First-principles data

Q: What does r2SCAN give for CuCN2 [R-3m] (-1.5% uniaxial strain along [0001])?
A: The average volume per atom is 10 Å3/atom.
In the lab, unstrained CuCN2 (Cmcm) shows a volume of 10.86 Å³/atom (diffraction).